orthorhombic Pd₂Pt₆In (Imm2) (+0.75% equibiaxial strain in (100)) was studied in r²SCAN, where its volume per atom equals 15.6 Å³/atom.

Within HISS, monoclinic C₆H₇NSe₃ (P2₁/m) (remark: doubtful) is found to have a hole conductivity effective mass (directional harmonic mean) of 1.229 m_e.

When C12H14N4O2 (P21/c) at ambient pressure is measured, the volume is 9.33 Å³/atom (288 K, diffraction). monoclinic C₁₂H₁₄N₄O₂ (P2₁/c) (at 4.5 GPa) was studied in HSE06+D3, where its volume per atom equals 7.4 Å³/atom.

SrLaPt2P2 (P-3m1) was studied in PBEsol, where its heat of formation equals -1.27 eV/atom.